Simulation summary

Calculations on ordered In0.5Ga0.5Sb [P3m1] with PET-OMAD-S (machine-learned potential) yield a Hill shear modulus of 22.15 GPa, an E_VRH of 56.89 GPa, a C11 of 76.43 GPa, a C12 of 28.05 GPa, a C13 of 25.19 GPa and a C33 of 85.49 GPa.
Calculations on rock-salt InN with DFT (PBEsol) yield a Hill shear modulus of 104.9 GPa, an E_VRH of 263.2 GPa, a C11 of 287.9 GPa, a C12 of 124.9 GPa, a C44 of 124.1 GPa and a ν_H of 0.255.
With PET-OMat-S (machine-learned potential), we obtain for TiWNi2 [P4/mmm] a Hill shear modulus of 70.03 GPa, an E_VRH of 187.2 GPa, a C11 of 315.4 GPa, a C12 of 132.9 GPa, a C13 of 136.4 GPa and a C33 of 280.6 GPa.
With PET-OMat-S (machine-learned potential), we obtain for CaMgAsCl [Pmm2] a Hill shear modulus of 22.85 GPa, an E_VRH of 56.64 GPa, a ν_H of 0.239, a longitudinal wave speed c_L in a polycrystal of 4.783 km s⁻¹, an aggregate shear-wave velocity V_S of 2.800 km s⁻¹ and a Debye temperature from elastic wave velocities of 316.6 K.
With DFT (PBEsol), we obtain for Ga3P2As [Imm2] (on the lattice of In3P2As) a Hill shear modulus of 33.64 GPa, an E_VRH of 65.75 GPa, a ν_H of -0.023, a longitudinal wave speed c_L in a polycrystal of 4.252 km s⁻¹, an aggregate shear-wave velocity V_S of 3.040 km s⁻¹ and a Debye temperature from elastic wave velocities of 329.4 K.
Calculations on Cd4S2SeTe [Pm] with PET-OMAD-S (machine-learned potential) yield a Hill shear modulus of 14.72 GPa, an E_VRH of 40.33 GPa, a ν_H of 0.370, a longitudinal wave speed c_L in a polycrystal of 3.642 km s⁻¹, an aggregate shear-wave velocity V_S of 1.654 km s⁻¹ and a Debye temperature from elastic wave velocities of 183.2 K.
Calculations on Ti [Fm-3m] with spline MEAM (force field) yield a Hill shear modulus of 40.17 GPa, an E_VRH of 106.1 GPa and a structural energy difference ΔE relative to the hcp phase of 38.72 meV per atom. Experimentally, Ti (P63/mmc) has a shear modulus of 45 GPa (polycrystal, 298 K, commercial purity, grade 1, typical, torsion) and a Young's modulus of 110 GPa (approximate).
Calculations on GaTaO4 [I41/amd] with MACE-MPA-0 (machine-learned potential) yield a Hill shear modulus of 81.29 GPa, an E_VRH of 218.4 GPa, a C11 of 443.1 GPa, a C12 of 96.09 GPa, a C13 of 141.0 GPa and a C33 of 455.3 GPa.
Calculations on YScAlN3 [P3m1] with PET-OMAD-S (machine-learned potential) yield a Hill shear modulus of 116.8 GPa, an E_VRH of 292.4 GPa, a C11 of 360.8 GPa, a C12 of 129.8 GPa, a C13 of 92.62 GPa and a C33 of 416.0 GPa.
With MACE-MPA-0 (machine-learned potential), we obtain for Mn2SeSO8 [Amm2] a Hill shear modulus of 29.22 GPa, an E_VRH of 75.44 GPa, a ν_H of 0.291, a longitudinal wave speed c_L in a polycrystal of 5.273 km s⁻¹, an aggregate shear-wave velocity V_S of 2.863 km s⁻¹ and a Debye temperature from elastic wave velocities of 398.9 K.
Calculations on wurtzite BeTe [P63mc] with DFT-LDA yield a Hill shear modulus of 44.10 GPa, an E_VRH of 108.0 GPa, a C11 of 130.6 GPa, a C12 of 39.16 GPa and a C13 of 25.81 GPa.
With DFT (PBE), we obtain for InAlO3 [R32] a Hill shear modulus of 84.43 GPa, an E_VRH of 220.2 GPa, a C11 of 331.1 GPa, a C12 of 157.4 GPa and a C13 of 108.7 GPa.
With DFT (PBEsol), we obtain for cubic CsGeI3 [Pm-3m] a Hill shear modulus of 12.96 GPa, an E_VRH of 32.40 GPa, a C11 of 48.68 GPa, a C12 of 8.07 GPa and a C44 of 9.52 GPa.
With SevenNet-0 (machine-learned potential), we obtain for PbSi2N4 [I-42d] a Hill shear modulus of 56.45 GPa, an E_VRH of 150.6 GPa, a C11 of 221.7 GPa, a C12 of 109.7 GPa, a C13 of 134.2 GPa and a C33 of 169.3 GPa.
Calculations on rock-salt SnS [Fm-3m] with DFT (PBEsol) yield a Hill shear modulus of 33.42 GPa, an E_VRH of 84.96 GPa, a ν_H of 0.271, a longitudinal wave speed c_L in a polycrystal of 4.484 km s⁻¹, an aggregate shear-wave velocity V_S of 2.513 km s⁻¹ and a Debye temperature from elastic wave velocities of 290.1 K. Experimentally, SnS (Pnma) has a shear modulus of 14.5 GPa (ultrasonic pulse echo), a Young's modulus of 39.6 GPa (ultrasonic pulse echo), a Poisson's ratio of 0.251 (polycrystal, 97% dense, ultrasonic longitudinal and transverse speeds), a longitudinal speed of sound of 3715 m/s (ultrasonic pulse echo) and a transverse speed of sound of 1701 m/s (ultrasonic pulse echo). Experimentally, SnS (orthorhombic layer, Pnma) has a Debye temperature of 300 K (calorimetric, three-dimensional Debye fit over narrow temperature range).
With PET-OMAD-S (machine-learned potential), we obtain for Ti6InAlC2 [P4/mmm] a Hill shear modulus of 85.80 GPa, an E_VRH of 215.3 GPa, a C11 of 293.7 GPa, a C12 of 74.20 GPa, a C13 of 72.09 GPa and a C33 of 294.2 GPa.
With PET-OMat-S+D3(BJ) (machine-learned potential), we obtain for Na2CoGaO4 [C2/m] a Hill shear modulus of 84.40 GPa, an E_VRH of 208.2 GPa, a ν_H of 0.234, a longitudinal wave speed c_L in a polycrystal of 6.949 km s⁻¹, an aggregate shear-wave velocity V_S of 4.098 km s⁻¹ and a Debye temperature from elastic wave velocities of 630.5 K.
With PBE+D3(BJ), we obtain for ordered GaTe0.5Se0.5 [P-6m2] a Hill shear modulus of 17.79 GPa, an E_VRH of 44.41 GPa, a C11 of 80.72 GPa, a C12 of 21.23 GPa and a C13 of 10.93 GPa.
With PET-OMat-S (machine-learned potential), we obtain for Se2MoO9 [P-3m1] a Hill shear modulus of 118.5 GPa, an E_VRH of 270.3 GPa, a C11 of 282.9 GPa, a C12 of 30.90 GPa, a C13 of 68.94 GPa and a C33 of 223.5 GPa.
With MACE-MPA-0 (machine-learned potential), we obtain for CuIn2GeO6 [P-6m2] a Hill shear modulus of 36.62 GPa, an E_VRH of 101.5 GPa, a C11 of 189.1 GPa, a C12 of 149.4 GPa, a C13 of 123.6 GPa and a C33 of 168.3 GPa.
Calculations on YPtSb [F-43m] with r2SCAN meta-GGA yield a Hill shear modulus of 52.81 GPa, an E_VRH of 136.2 GPa, a C11 of 177.8 GPa, a C12 of 72.97 GPa and a C44 of 53.07 GPa.
With DFT (PBEsol), we obtain for ordered ZnS0.5Se0.5 [P-4m2] a Hill shear modulus of 31.51 GPa, an E_VRH of 82.48 GPa, a C11 of 122.7 GPa, a C12 of 34.48 GPa and a C13 of 58.85 GPa.
With SevenNet-l3i5 (machine-learned potential), we obtain for HfWN2 [P-3m1] a Hill shear modulus of 98.04 GPa, an E_VRH of 267.2 GPa, a C11 of 443.1 GPa, a C12 of 257.8 GPa, a C13 of 226.8 GPa and a C33 of 633.2 GPa.
With DFT-LDA, we obtain for rock-salt NaF [Fm-3m] a Hill shear modulus of 37.06 GPa, an E_VRH of 92.57 GPa, a C11 of 134.8 GPa, a C12 of 24.77 GPa and a C44 of 28.32 GPa. When it is measured, the shear modulus is 31 GPa (cubic, polycrystal, 293 K), the Young's modulus is 77 GPa (cubic, polycrystal, 293 K), the C11 is 97.1 GPa (single crystal), the C12 is 24 GPa (single crystal, 298 K, adiabatic) and the C44 is 28.2 GPa (NaCl type, single crystal, 298 K).